| formula | space group | system | method | remark | result | experimental value |
|---|---|---|---|---|---|---|
| Sn2S3Te | - | Nb on the Sn site (Nb_Sn) (next to 4 S and 2 Te) in a sheet, substitution level 1/12 | DFT (r2SCAN) | - | work function 5.42 eV | - |
| In4SiGeS10 | P1 | - | DFT (r2SCAN) | - | mean electron mass 0.34 m_e | - |
| α2-trititanium aluminide (10-11) surface | - | d_slab = 16.8 Å | DFT (r2SCAN) | - | surface energy 2.26 J/m2 | - |
| Co3Ag2Cu3 | Cm | neutral Co monovacancy (V_Co) (next to 2 Ag, 4 Co and 6 Cu), relative to the pure elements, supercell of 24 atoms | DFT (PBEsol) | - | defect formation energy 0.92 eV | - |
| CsRbBrI | P4/mmm | - | DFT (PBEsol) | - | bulk modulus 11 GPa | - |
| Hf8C5N3 | R-3m | neutral C monovacancy (V_C) (site 1 of 3), relative to the pure elements, supercell of 32 atoms | DFT (PBEsol) | - | defect formation energy 1.69 eV | - |
| FeNb2O6 | C2/m | (010) surface, 3.7 Å film | HSEsol | - | net moment 0.44 μB/atom | - |
| CsCl-type YbIr (110) surface | - | d_slab = 6.9 Å | DFT (PBEsol) | - | work function 3.92 eV | - |
| silver indium selenide | Fdd2 | - | DFT (r2SCAN) | - | volume 28.1 Å³/atom | AgInSe2 (I-42d): volume = 27.27 Å³/atom (diffraction) |
| BaAg4Sb2 | P4_2/mnm | - | HSEsol | - | theoretical band gap 0.00 eV | - |
| Cd6S5Se | R3 | - | DFT (PBEsol) | - | theoretical widest gap near the Fermi level 0.977 eV; theoretical gap between filled and empty levels 0.977 eV | - |
| Fe3Pt | - | (100)-cut slab, ≈7-Å-thick layer | hybrid DFT (HSE06) | - | theoretical band gap 0.00 eV | - |
| SrAg2SbAs (100) surface | P4/nmm | d_slab = 9.2 Å | DFT (r2SCAN) | - | surface energy 0.62 J/m2 | - |
| Zr2Ni7 | C2/m | (001) surface, 17.9 Å film | DFT (PBEsol) | - | theoretical band gap 0.00 eV | - |
| In3NPAs | Cm | S on the P site (S_P) (site 1 of 2), substitution level 1/6 | hybrid DFT (HSE06) | doubtful: it includes the strain energy of another functional's geometry | substitution energy -0.34 eV | - |
| Ti2Ru3Ni2Al3 | C2/m | (100) surface, 11.9 Å film | DFT (r2SCAN) | - | density of states within about 0.2 eV of the Fermi level 0.597 states/eV per atom | - |